Computed values

## alpha-GeTe
r2SCAN+D4 results
volume per atom: 28.0 Å^3/atom
measured: GeTe (Fm-3m): volume 27.27 Å³/atom (diffraction)